{"formula": "PtPdSe₂O₆", "sg": "No. 2", "case": "-1% uniaxial strain along [001]", "xc": "PBEsol+DMFT", "largest long-lived d-shell local moment in the paramagnetic state [μ_B]": 0.011, "largest equal-time local magnetic moment of any d shell [μ_B]": 0.800}
{"formula": "Sn₅Ge₁₀Pb", "sg": "No. 156", "case": "-1% biaxial strain in the (0001) plane", "xc": "GGA-PBEsol", "density of electronic states g(E) within roughly 0.4 eV on either side of the Fermi level [states/eV per atom]": 0.147, "mean in-plane stress (negative in compression) [GPa]": -1.226}
{"formula": "NiRu₅Nb₂", "sg": "No. 47", "xc": "GGA-PBEsol", "density of electronic states g(E) within roughly 0.2 eV on either side of the Fermi level [states/eV per atom]": 0.910}
{"formula": "Al₃Co₂", "sg": "No. 164", "xc": "SevenNet-0 (machine-learned potential)", "volume per atom [Å3/atom]": 13.5}
{"formula": "Zn₂Pb₃S₂Te₃", "sg": "No. 8", "xc": "TM", "remark": "doubtful: it includes the strain energy of another functional's geometry", "heat of formation [eV/atom]": -0.35}
{"formula": "K2PtCl6", "sg": "P4/mnc", "measured": "K2PtCl6 (Fm-3m): volume = 25.14 Å³/atom (100 K, diffraction)", "xc": "rSCAN", "volume per atom [Å3/atom]": 25.8}
{"formula": "In₃CuSr", "sg": "No. 107", "xc": "r²SCAN", "heat of formation [eV/atom]": -0.39}
{"formula": "HP1-SiS2", "sg": "P21/c", "xc": "BEEF-vdW", "direction-averaged hole mass mh (harmonic mean) [m₀]": 1.977}
{"formula": "Sn₇S₅Se₂", "sg": "No. 166", "xc": "PET-OMat-S (machine-learned potential)", "volume per atom [Å3/atom]": 25.8}
{"formula": "In₃Sb₂As", "sg": "No. 139", "xc": "HSE", "density of electronic states g(E) within roughly 0.2 eV on either side of the Fermi level [states/eV per atom]": 0.487}
{"formula": "AlHg₂LiSe₄", "sg": "No. 121", "xc": "GGA-PBEsol", "direction-averaged hole mass mh (harmonic mean) [m₀]": 0.220}
{"formula": "MoW₃S₈", "sg": "No. 44", "case": "at 8 GPa", "xc": "GFN1-xTB (tight binding)", "remark": "doubtful", "electron effective mass [m₀]": 0.72}